formula & symmetry & system & theory & remark & result & experimental value \\
\hline
CaMgPH & P6$_{3}$mc, hexagonal & - & MS0 & - & V/N 18.8 A^3/atom & - \\
Cu$_{12}$Ga$_{3}$Ge & Fmm2, orthorhombic & +1% biaxial strain in the (100) plane & MS1 & - & density of states within about 0.4 eV of the Fermi energy 0.299 states/eV per atom & - \\
SrMg5Bi4 & P-3m1 & - & DFT-LDA & doubtful: the gap is so narrow that the bands may be crossed or inverted & calculated E$_{g}$ 0.13 eV & - \\
Ag$_{2}$MnGeSe$_{4}$ & I-42m, tetragonal & - & PBEsol+DMFT & - & calculated E$_{g}$ 0.74 eV & - \\
LaInS$_{2}$ & R-3m, rhombohedral & -1.5% biaxial strain in the (0001) plane & evGW0@r²SCAN & - & calculated E$_{g}$^dir 3.051 eV & - \\
YSc$_{4}$Ni$_{5}$ & P4/mmm, tetragonal & - & DFT (PBEsol) & - & formation energy from the elements -0.46 eV atom⁻¹ & - \\
CaB$_{2}$O$_{4}$ & I4/m, tetragonal & - & MACE-MPA-0 (machine-learned potential) & - & G$_{Hill}$ 47.13 GPa; E$_{VRH}$ 113.7 GPa; second-order elastic constant C$_{11}$ 128.1 GPa; second-order elastic constant C$_{12}$ 21.93 GPa; second-order elastic constant C$_{13}$ -7.81 GPa; second-order elastic constant C$_{33}$ 356.0 GPa & - \\
BaSrCaFeSe$_{6}$ & P4$_{2}$/mmc, tetragonal & - & HSE06 hybrid DFT & - & density of states within about 0.4 eV of the Fermi energy 0.457 states/eV per atom; spin polarization near E$_{F}$ 1.33 %; maximum site-projected spin moment 2.314 Bohr magnetons & - \\
Ca$_{5}$PdAg$_{4}$ & P4/mmm, tetragonal & +1% uniaxial strain along [100] & PET-OMAD-S (machine-learned potential) & - & elastic strain energy 0.321 meV per atom; σ (uniaxial, tension positive) 0.435 GPa & - \\
CaYSeS & R3m, rhombohedral & - & SevenNet-0 (machine-learned potential) & - & G$_{Hill}$ 32.68 GPa; E$_{VRH}$ 84.29 GPa; second-order elastic constant C$_{11}$ 110.1 GPa; second-order elastic constant C$_{12}$ 42.53 GPa; second-order elastic constant C$_{13}$ 51.24 GPa; second-order elastic constant C$_{33}$ 92.02 GPa & - \\
Ba$_{2}$FeF$_{6}$ & I4/mmm, tetragonal & - & HSE06 hybrid DFT & - & calculated E$_{g}$ 3.82 eV & - \\
NbV$_{4}$Co & F-43m, cubic & - & PBEsol+DMFT & - & largest persistent d-electron local moment in the paramagnet 0.452 Bohr magnetons; max. instantaneous d moment 1.882 Bohr magnetons; quasiparticle mass enhancement 1.383 & - \\
Pd$_{9}$Pb$_{2}$Ge & P-3m1, trigonal & - & r2SCAN meta-GGA & - & V/N 16.3 A^3/atom & - \\
Sc$_{4}$CdCu$_{2}$Zn & R-3m, rhombohedral & +1.5% biaxial strain in the (0001) plane & HSEsol+SOC & - & V/N 18.8 A^3/atom & - \\
Hf$_{2}$TlC MAX phase & - & +3% uniaxial strain along [0001], other dimensions held & DFT-LDA & - & density of states within about 0.2 eV of the Fermi energy 0.248 states/eV per atom & - \\
HfMn$_{2}$As$_{2}$ & I4/mmm, tetragonal & -0.5% biaxial strain in the (110) plane & r2SCAN meta-GGA & - & out-of-plane strain normal to (110) 0.583 % & - \\
Ni$_{8}$Ga & I4/mmm, tetragonal & - & r²SCAN+SOC & - & density of states within about 0.2 eV of the Fermi energy 1.023 states/eV per atom; maximum site-projected spin moment 0.569 Bohr magnetons; maximum absolute local orbital moment 0.036 Bohr magnetons & - \\
IrCuHgGa & I-4m2, tetragonal & - & PET-MAD-S 1.6 (machine-learned potential) & doubtful: it relaxed to a cell whose proportions differ from the given one's by over 8% & G$_{Hill}$ 16.88 GPa; E$_{VRH}$ 48.90 GPa; second-order elastic constant C$_{11}$ 160.4 GPa; second-order elastic constant C$_{12}$ 146.3 GPa; second-order elastic constant C$_{13}$ 156.0 GPa; second-order elastic constant C$_{33}$ 215.5 GPa & - \\
Cr$_{3}$WTi$_{2}$C$_{6}$ & C2/m, monoclinic & - & DFT (PBEsol) & - & density of states within about 0.4 eV of the Fermi energy 0.640 states/eV per atom; spin polarization near E$_{F}$ 27.96 %; maximum site-projected spin moment 0.966 Bohr magnetons & - \\
GeSc2S4 & Cmme & - & r2SCAN meta-GGA & - & density 3.342 g/cm³; mean nearest-neighbour distance 2.576 Å; a-axis length 7.378 Å; b-axis lattice constant 10.44 Å; lattice parameter c 7.499 Å & - \\
WS2 & P-6m2 & at 4.5 GPa & HSE06+D3 & - & V/N 17.9 A^3/atom & WS2 (R3m) at ambient pressure: volume = 17.74 Å³/atom (diffraction) \\
Na$_{2}$ThSb$_{2}$ & P-3m1, trigonal & - & HISS & - & calculated E$_{g}$ 1.31 eV & - \\
In$_{2}$Sn$_{7}$ & P-31m, trigonal & +1% biaxial strain in the (0001) plane, other dimensions held & r2SCAN meta-GGA & - & mean nearest-neighbour distance 3.359 Å; shortest In–X distance (X in the first shell) 3.377 Å; distance from indium to the furthest atom in its first coordination sphere 3.463 Å & - \\
Cu$_{2}$InGaS$_{4}$ & I-42m, tetragonal & - & PBE0 & - & calculated E$_{g}$ 2.11 eV & - \\